First-principles data

We ran r2SCAN+rVV10 on Pb$_{4}$GeTe$_{5}$ (R$\bar{3}$m, #166) and found that its volume is 32.5 Å³/atom. When bcc Y (Im-3m) (no spin) is calculated with r2SCAN+rVV10, the volume is 33.2 Å³/atom. As measured, Y (P63/mmc) has a volume of 33.79 Å³/atom (diffraction). We ran HSE06 hybrid DFT on CaBiTaO$_{5}$ (P1, #1) and found that its volume is 13.8 Å³/atom. We ran r2SCAN+rVV10 on GaSnTe (R$\bar{3}$m, #166) and found that its volume is 32.2 Å³/atom. We ran r2SCAN meta-GGA on cubic strontium titanate (Pm$\bar{3}$m, #221) and found that its volume is 11.9 Å³/atom. Measurements on SrTiO3 (Pm-3m) find a volume of 11.85 Å³/atom (diffraction). When Ca$_{7}$Tl$_{3}$N$_{2}$ (Cmmm, #65) is calculated with r2SCAN meta-GGA, the volume is 24.5 Å³/atom. As measured, Ca7Tl3N2 (Cmmm) has a volume of 24.67 Å³/atom (diffraction). When bismuth thiophosphate (Ibca, #73) is calculated with r2SCAN+rVV10, the volume is 23.9 Å³/atom. In the lab, it shows a volume of 24.13 Å³/atom (diffraction). We ran vdW-DF3-opt2 on In$_{3}$Se$_{4}$ (R$\bar{3}$m, #166) and found that its volume is 25.3 Å³/atom. When CrNbI6 (R3) is calculated with r2SCAN meta-GGA, the volume is 38.3 Å³/atom. We ran HSE06 hybrid DFT on ZnGeTeO6 (P321) and found that its volume is 10.5 Å³/atom. We ran r2SCAN meta-GGA on B33 HfPt (Cmcm, #63) and found that its volume is 18.6 Å³/atom. When HfPt (Pm-3m) is measured, the volume is 16.85 Å³/atom (diffraction). When Ta$_{4}$Ni$_{3}$ (P6/mmm, #191) is calculated with r2SCAN meta-GGA, the volume is 14.6 Å³/atom. We ran r2SCAN meta-GGA on HfCrGe$_{2}$ (Pbam, #55) and found that its volume is 16.1 Å³/atom. We ran HSE06+D3 on HgAu$_{2}$SnTe$_{2}$Se$_{2}$ (C2, #5) and found that its volume is 27.6 Å³/atom. When Heusler MgNi2In (Fm-3m) is calculated with GGA-PBEsol, the volume is 14.2 Å³/atom. We ran r2SCANh on Ba8Zn15SnO24 (Fmm2) and found that its volume is 13.5 Å³/atom. We ran r2SCAN meta-GGA on Mg$_{5}$Au$_{4}$Zn$_{4}$ (I4/m, #87) and found that its volume is 17.8 Å³/atom. When SrNb$_{15}$C$_{8}$ (Cm, #8) is calculated with r2SCAN meta-GGA, the volume is 14.6 Å³/atom. When strontium magnesium tantalate (P$\bar{3}$m1, #164) is calculated with r2SCAN meta-GGA, the volume is 12.8 Å³/atom. We ran r2SCAN meta-GGA on RbP$_{3}$O$_{8}$ (Pc, #7) and found that its volume is 18.0 Å³/atom. When La$_{8}$YbHf$_{15}$Ir$_{16}$ (P$\bar{4}$m2, #115) is calculated with r2SCAN meta-GGA, the volume is 22.5 Å³/atom. We ran r2SCAN meta-GGA on KGaTe$_{2}$ (I$\bar{4}$2d, #122) and found that its volume is 36.4 Å³/atom. When double perovskite Ba$_{2}$ZnOsO$_{6}$ is calculated with r2SCAN meta-GGA, the volume is 13.2 Å³/atom. When Mg2ZnS3 (Cc) is calculated with HSE06 hybrid DFT, the volume is 21.8 Å³/atom. We ran r2SCAN meta-GGA on Zr$_{3}$N$_{2}$ (R$\bar{3}$m, #166) and found that its volume is 14.6 Å³/atom. We ran r2SCAN+rVV10 on GdO(NO$_{2}$) (Cmme, #67) and found that its volume is 13.8 Å³/atom. When Hf$_{7}$TiO$_{16}$ (P1, #1) is calculated with r2SCAN meta-GGA, the volume is 11.0 Å³/atom. When Pt$_{9}$Ag$_{17}$Si (R3m, #160) is calculated with r2SCAN meta-GGA, the volume is 16.4 Å³/atom. When CoIn$_{8}$(PF$_{6}$)$_{7}$F$_{6}$ (P$\bar{1}$, #2) is calculated with r2SCAN meta-GGA, the volume is 14.8 Å³/atom. When MnAl2Si (P42/mnm) is calculated with r2SCAN meta-GGA, the volume is 15.1 Å³/atom. When Ni$_{4}$Al (I4/m, #87) is calculated with r2SCAN meta-GGA, the volume is 10.9 Å³/atom. When dicalcium silicate (Pbam, #55) is calculated with HSE06 hybrid DFT, the volume is 11.0 Å³/atom. Experiment gives Ca2SiO4 (P21/c) a volume of 12.38 Å³/atom (diffraction).